First-principles data

Crystal  Symmetry  Method  Remark  Result  measured
K3SmAs2S8  C2/c, #15  vdW-DF-cx  4f levels left out  theoretical band gap 1.61 eV  band gap 2.2 eV (UV/vis/NIR spectroscopy)
BaHgS2  Pmc2_1, #26  r²SCAN  -  formation energy -1.39 eV/atom  -
double perovskite Ba2MgWO6  Fm-3m  PBE+D3  -  highest phonon at Γ with LO-TO splitting 795 cm⁻¹  -
Ba2ZnWO6  Fm-3m, #225  rVV10  -  volume 13.9 Å³/atom  volume 13.37 Å³/atom (diffraction)
fluorite CdF2  Fm-3m  HSEsol  -  static dielectric constant 8.1  static permittivity 8.33 (300 K, at 0.1-10 MHz)
ZrCl3  P63/mcm  PBE0  -  theoretical least direct gap 1.93 eV  -
trigonal Li2ZrF6  -  MS2  -  volume 11.0 Å³/atom  volume 11.12 Å³/atom (diffraction)
IrS2  Pnma, #62  r2SCAN+D3  -  formation energy -0.54 eV/atom  formation enthalpy -138 kJ/mol